Calculated properties

Calculations on InGa2Al3As6 (space group P3m1) with WC yield an average volume per atom of 23.8 A^3/atom.

With SevenNet-0 (machine-learned potential), we obtain for Pt5Ni3 (space group R-3m) an elastic stiffness c44 of 65.74 GPa, a Poisson's ratio ν_H in the Hill approximation of 0.373, a longitudinal acoustic velocity (polycrystalline average) of 4.467 km s⁻¹, a transverse acoustic velocity v_T in polycrystalline form of 2.008 km s⁻¹ and a θ_D from the mean sound velocity of 279.6 K.

Calculations on AlGaS2 (space group Cm) (on the lattice of AlGaSe2) with vdW-DF2 yield an electron band mass of 0.24 m_0.

Calculations on Sr4MgZn3Ge4 (space group C2/m) with r2SCAN meta-GGA yield a volumetric mass density of 4.739 g/cm³, an average distance from each atom to its closest neighbor of 2.802 angstrom, a lattice constant a of 15.29 angstrom, a b-axis lattice constant of 8.835 angstrom, a cell parameter along the c axis of 11.76 angstrom and a β (conventional cell) of 130.5 °.

With MACE-MPA-0 (machine-learned potential), we obtain for Y5NiSe4 (space group I4/m) an elastic stiffness c44 of 28.64 GPa, a Poisson's ratio ν_H in the Hill approximation of 0.254, a longitudinal acoustic velocity (polycrystalline average) of 4.518 km s⁻¹, a transverse acoustic velocity v_T in polycrystalline form of 2.594 km s⁻¹ and a θ_D from the mean sound velocity of 296.4 K.

Calculations on H8NC3Cl (space group P21/c) (+1.2% uniaxial strain along [010]) with r2SCAN meta-GGA yield a distance from H to its farthest first-shell neighbor of 1.096 angstrom.

With N12, we obtain for Sr2Zn2As3 (space group C2/m) an E_f of -0.66 eV atom⁻¹.

With r²SCAN+D3(BJ)-ATM+SOC, we obtain for Sr2IrRhZn4 (space group Amm2) (using the Ca2IrRhZn4 cell parameters) a near-Fermi-level density of states (DOS, window half-width ≈ 0.2 eV) of 0.475 states/eV per atom.

With GW (G0W0 from HSE06), we obtain for BaSrTi2Sn4O12 (space group I4mm) a calculated band gap E_g of 3.16 eV.

Calculations on ZrAgAl (space group P-62m) with r2SCAN meta-GGA yield a lowest ω_opt(Γ) (< 0 if imaginary) of 90.73 cm-1.

Calculations on LiBiO3 (space group R3c) (on the lattice of LiNbO3) with r2SCAN meta-GGA yield a calculated band gap E_g of 1.44 eV. Measurements on unstrained LiBiO3 (Pccn) find a band gap of 1.63 eV.

Calculations on CaZrSe3 (space group Pnma) with r2SCAN meta-GGA yield a hole effective mass (harmonic mean over directions) of 0.583 m_0.

With HSE06 hybrid DFT, we obtain for TaIr (space group Pmma) a near-Fermi-level density of states (DOS, window half-width ≈ 0.4 eV) of 0.596 states/eV per atom.

With r²SCAN+D3(BJ), we obtain for chalcostibite CuSbS2 an E_f of -0.37 eV atom⁻¹. In experiments on it, the formation enthalpy is -119 kJ/mol (298 K, EMF).

With PET-OMat-S+D3(BJ) (machine-learned potential), we obtain for CHF3 (space group P63) (at 3 GPa) an average volume per atom of 10.2 A^3/atom.

With GGA-PBEsol, we obtain for In2Ga5P7 (space group R3m) (+4.5% axial strain in the [0001] direction) a calculated E_g^dir of 0.465 eV.

With GGA-PBEsol, we obtain for KFeSe2 (space group C2/c) (-1.5% biaxial strain in the (001) plane) a magnetic moment per atom of 0.00 Bohr magnetons per atom.

With HSE06 hybrid DFT, we obtain for EuAgTeF (space group P4/nmm) (uniaxial ε_[110] = +3%, ε_⊥ = 0) a magnetic moment per atom of 1.75 Bohr magnetons per atom.

With SCAN+rVV10, we obtain for Nb4Cu3 (space group P6/mmm) (remark: doubtful: the cell isn't fully relaxed) a calculated band gap E_g of 0.00 eV.

Calculations on Zn4SSe3 (space group Pmm2) with r2SCAN meta-GGA yield a calculated band gap E_g of 1.98 eV.

Calculations on AgInTeS (space group I2_12_12_1) with HSE06@PBE yield a calculated E_g^dir of 1.047 eV.

With r²SCAN+D3(BJ), we obtain for C4H6O2S2 (space group P-1) an average volume per atom of 10.5 A^3/atom. Experimentally, C4H6O2S2 (P-1) has a volume of 10.92 Å³/atom (153 K, diffraction).

Calculations on Ti2Ta2Nb2C3 (space group C2/m) (uniaxial ε_[100] = +1.5%, ε_⊥ = 0) with GGA-PBEsol yield a near-Fermi-level density of states (DOS, window half-width ≈ 0.2 eV) of 0.516 states/eV per atom, a strain energy per atom of 2.735 meV/atom and an axial stress under uniaxial loading (tensile positive) of 4.814 GPa.

With rigid-ion Morse (force field), we obtain for CaCu2O2 (space group I4_1/amd) (remark: doubtful: it relaxed to a cell whose proportions differ from the given one's by over 8%) an average volume per atom of 11.4 A^3/atom.